Mg4Ir7As6 (Im-3m), (111) surface
functional: r²SCAN
remark: on (111), next to Ir
barrier to splitting gaseous CH4 in r2SCAN: 0.65 eV
barrier to splitting adsorbed CH4 in r2SCAN: 0.74 eV
transition-state energy for splitting CH4 in r2SCAN: 0.65 eV

Mn4Al5Pb (P4/nmm, #129)
functional: r²SCAN
mean surface energy of the equilibrium shape: 0.48 J/m²
share of the equilibrium shape on its main form of face: 76 %
flatness of the equilibrium shape: 6.27
elongation of the equilibrium shape: 1
sphericity of the equilibrium shape: 0.56
formation energy of a 5 nm particle: -0.118 eV per atom

Si2O3Se (Ima2, #46)
functional: r²SCAN
magnetic moment: 0.00 μB/atom

Be15Al4O21 (P31m), neutral Al vacancy, Al-rich
functional: r²SCAN
formation energy: 10.49 eV

Hf4Sn2N3 (R-3m, #166)
functional: r²SCAN
shear modulus: 53 GPa
Young's modulus: 142 GPa

Ga2SbAs(100) slab (Pna2_1, #33)
functional: r2SCAN+rVV10
remark: on (100), O next to Ga, H to Sb
barrier to splitting adsorbed H2O in the try's functional: 0.72 eV
transition-state energy for splitting H2O in the try's functional: -0.02 eV
energy of H2O's fragments side by side in the try's functional: -0.43 eV

La4GeN2(010) slab (Cmcm, #63)
functional: r²SCAN
remark: perhaps lowered by a distortion
surface energy: 0.67 J/m2

LaSm2Co (Pnma)
functional: r²SCAN
volume: 28.0 Å³/atom

NdInO3 (R3c)
functional: r²SCAN
bulk modulus: 135 GPa

PbCu16Mg8Si7Se24S8 (Cm, #8)
functional: r2SCANh
volume: 21.4 Å³/atom

Ta10Ge6Si(10-10) slab (P-31m, #162)
functional: r²SCAN
work function: 4.69 eV

Ac2O2(CN2) (Cmce, #64)
functional: DD-r2SCANH with spin-orbit coupling
computed band gap: 6.17 eV

GeS (P2_13, #198)
functional: r2SCAN+rVV10
magnetic moment: 0.00 μB/atom

GdHf16V(CN2)9N18 (Cm)
functional: r²SCAN
volume: 12.4 Å³/atom

CuMgTeSe3O10 (P-1, #2)
functional: r2SCAN+U+rVV10
formation energy: -1.22 eV/atom

Zr3GeO8 (P-43m, #215)
functional: r²SCAN
volume: 10.8 Å³/atom
lab value: Zr3GeO8 (I-42m): volume 10.91 Å³/atom (diffraction)

Y3Ru2In(100) slab (Cmcm, #63)
functional: r2SCAN+rVV10
work function: 3.56 eV

ScAl2AsTe3 (P3m1), (11-22) surface
functional: r2SCAN+rVV10
surface energy: 0.69 J/m2

PbBi30TcSe40S8 (P1, #1)
functional: HSE06
computed band gap: 0.74 eV

Os2GaAl3 (C2)
functional: DD-r2SCANH with spin-orbit coupling
excess of the least direct gap over the band gap by DD-r2SCANH: 0.41 eV

MoBe2B2 (P-3m1, #164)
functional: a learned potential, on a structure that the potential relaxed and DFT didn't
volume by a learned potential, on a structure that it relaxed and DFT didn't: 9.05 Å³ per atom
formation energy by a learned potential, on a structure that it relaxed and DFT didn't: -0.083 eV per atom
energy above rivals by a learned potential, on a structure that it relaxed and DFT didn't: 183 meV per atom

NiHfO3 (R3c), ion: O, by: vacancy, directions: 3
functional: a learned potential (on structures that it relaxed and DFT didn't)
migration barrier for O by vacancies in all three directions, by a learned potential: 1.06 eV

Al2CS (C222, #21)
functional: r²SCAN
bulk modulus: 122 GPa

Co18Ni14IrCu7 (R3m)
functional: r²SCAN
remark: the magnetic order is undecided
largest atomic moment: 2.00 μB
magnetisation: 1.15 T
size of the spin polarisation at Fermi level: 54 %
lead of parallel spins over the best other order: 0.0 meV per magnetic atom